1. α-Ti in P6_3/mmc, No. 194: DFT (PBEsol) density 4.764 g/cm³, mean distance to the nearest neighbour 2.839 Å, lattice constant a 2.898 Å, lattice constant c 4.588 Å, mean distance from the Ti site to its 12 nearest neighbours 2.869 Å; vs measured: density = 4.51 g/cm³ (α, hcp, 293 K), a = 2.95, c = 4.684 Å (hcp, 298 K, average of several determinations)
2. gallium nitride GaN, -1% uniaxial strain along [0001]: DFT (PBEsol) (remark: doubtful) uniaxial stress, positive in tension -3.306 GPa
3. hafnium zirconium titanium nitride HfZrTiN3 in I4mm, No. 107: DFT (PBEsol) elastic constant C33 548.1 GPa, elastic constant C44 130.1 GPa, Drude plasma energy (mean over directions) 7.010 eV, Drude plasma energy (in the basal plane) 8.006 eV, Drude plasma energy (along c) 4.386 eV, resistivity times mean free path, ρλ (mean over directions) 7.979 10⁻¹⁶ Ω m²
4. rhombohedral KNbO3 in R3m, at 4 GPa: PET-OMAD-S (machine-learned potential) volume 12.5 Å³/atom; vs measured: KNbO3 (P4mm) at ambient pressure: volume = 12.98 Å³/atom (diffraction)
5. Mo2ZrCN2 in P3m1: DFT (PBEsol) bulk modulus 308 GPa
6. Ga3As2Sb in I-4m2, No. 119: DFT (PBEsol) (remark: without LO-TO splitting) top optical phonon 248 cm-1
7. gallium indium phosphide GaIn2P3 in P3m1, No. 156: HSE06 hybrid DFT calculated band gap 1.44 eV
8. dhcp Au: r2SCAN meta-GGA elastic constant C13 128.4 GPa, elastic constant C33 188.8 GPa, elastic constant C44 15.06 GPa, Poisson's ratio (Hill average) 0.436, longitudinal speed of sound in a polycrystal 3.111 km/s, transverse speed of sound in a polycrystal 1.048 km/s; vs measured: Au (Fm-3m): Poisson's ratio = 0.44 (293 K), longitudinal speed of sound = 3.24 km/s (approximate); Au (phase not stated): transverse speed of sound = 1200 m/s (from measured elastic properties)